Computed values

DFT-r2SCAN run on Sb4Sn3Ge5 in P2 (remark: doubtful: it includes the strain energy of another functional's geometry) finished: energy of mixing ΔE_mix (reference states: SbSn2 and SbGe2, both in space group P2) = 7.420 meV atom⁻¹
r²SCAN+D3(BJ) run on demicheleite-(I) (BiSI) finished: density ρ = 6.551 g/cm3, mean distance to the closest neighbouring atom = 2.799 Å, lattice parameter along the a axis = 8.601 Å, length of lattice vector b = 4.173 Å, lattice parameter c = 10.39 Å, average distance between I and its 2 nearest neighbours = 3.207 Å [experimental value: density = 6.75 g/cm³ (paraelectric phase I, X-ray density), a = 8.46, b = 4.14, c = 10.15 Å (diffraction, on the paper's own axes)]
r²SCAN+rVV10 run on SnGeSSe in R3m finished: CBM effective mass = 0.30 mₑ
MACE-MPA-0 (machine-learned potential) run on RhCo2Ni2 in Immm finished: enthalpy of formation = 0.04 eV atom⁻¹
DFT-PBE run on GaAl2 in C2/m, (100) face, thickness t = 14.1 Å (remark: doubtful) finished: DOS within ~0.2 eV of E_F = 0.365 states/eV per atom
DFT-PBE run on SnPb2CGe2 in P3m1, neutral V_Sn, 24-atom host supercell finished: largest displacement magnitude among host-lattice atoms = 2.636 Å
DFT-PBE run on Ba2Fe4S3Se3 in Amm2 (remark: doubtful) finished: DOS within ~0.4 eV of E_F = 0.653 states/eV per atom
r²SCAN+rVV10 run on BiSbTe3 in R3m, sheet, 3 layers finished: calculated energy band gap = 0.61 eV
DFT-r2SCAN run on Co2PdNi in Pmmm, (110) face, thickness t = 8.3 Å finished: work function Φ = 4.91 eV
vdW-DF run on CoSbO4 in Imma finished: mean atomic volume = 13.3 Å3/atom
DFT-PBE run on HfPtGe2 in Pmn2_1, (100) face, thickness t = 5.8 Å finished: mean distance to the closest neighbouring atom = 2.611 Å, extent of the slab's atomic coordinates along the surface normal = 4.538 Å, closest atom–atom distance = 2.431 Å
DFT-PBEsol run on diamond cubic Si, (110) face, hydrogen-terminated film, 9.6 Å thick finished: electron affinity = 3.74 eV
DFT-PBEsol run on W6C5 in C2/m finished: lowest ω_opt(Γ) (< 0 if imaginary) = 101.5 cm^-1
DFT-HSE06 run on Mo3WP4Br4, 2D sheet (remark: doubtful) finished: electron affinity = 2.94 eV
DFT-PBE run on WP2 in C2/m, (100) surface, 14.9 Å film finished: work function Φ = 4.64 eV
r²SCAN+SOC run on LaBC in I4mm, (100) face, thickness t = 8.0 Å finished: ionization energy = 1.92 eV
r²SCAN+rVV10 run on SnMoS2Se2 in P3m1, neutral Se_Sn (next to 6 Se), 36-atom host supercell finished: avg. 1NN radial relaxation around the defect (+ outward, − inward) = 0.091 Å, largest displacement magnitude among host-lattice atoms = 0.346 Å
optB88-vdW run on BiVC2, 2D sheet (remark: doubtful) finished: ionization energy = 5.93 eV
PET-MAD-S 1.6 (machine-learned potential) run on NbWGe2Si2 in C2/m, (100) face, thickness t = 4.1 Å finished: surface energy σ = 1.51 J/m2
SevenNet-l3i5 (machine-learned potential) run on Hf3As2 in C2/m finished: enthalpy of formation = -0.87 eV atom⁻¹
HSE06@PBE run on sphalerite (ZnS), (110) face, thickness t = 9.5 Å finished: calculated energy band gap = 3.62 eV [experimental value: bulk ZnS (zincblende, F-43m): band gap = 3.68 eV (300 K)]
CHGNet 0.3.0 (machine-learned potential) run on FeSbO4 in I4_1md finished: mean atomic volume = 11.5 Å3/atom
PET-OMat-S (machine-learned potential) run on YPb3 in Pm-3m, (111) face, thickness t = 14.1 Å finished: surface energy σ = 0.34 J/m2
optB86b-vdW run on Li3Ag in Fm-3m, neutral V_Ag, 32-atom host supercell finished: DOS within ~0.4 eV of E_F = 0.369 states/eV per atom